Q: What does HSE06@PBE give for Mg5Zn2O7 (No. 12) (uniaxially strained by +4.5% along [010], zero transverse strain)?
A: The calculated smallest direct gap is 4.958 eV.

Q: What does DFT (PBE) give for Ag3BiS3 (No. 161)?
A: The calculated smallest direct gap is 1.414 eV.

Q: What does DFT (PBE) give for KNa2AgO2 (No. 107)?
A: The calculated smallest direct gap is 2.081 eV.

Task: estimate the DFT (LDA) result for La2ScYO6 (No. 123).
Answer: calculated smallest direct gap 1.741 eV

Q: What does optB88-vdW give for YSc2InN4 (No. 119)?
A: The calculated smallest direct gap is 0.820 eV.

Q: What does PBE0@PBE give for alpha-germanium telluride (No. 160)?
A: The calculated smallest direct gap is 1.552 eV.

Q: What does GW (G₀W₀@LDA) give for Cs2PdC2 (P-3m1) (at 0.5 GPa)?
A: The calculated smallest direct gap is 2.400 eV.

Q: What does HSE06@PBE give for MgZnO2 (No. 115) (+3.6% [100]/[001] shear strain)?
A: The calculated smallest direct gap is 3.822 eV.
When MgZnO2 (alloy, P63mc) is measured, the band gap is 4.5 eV (film).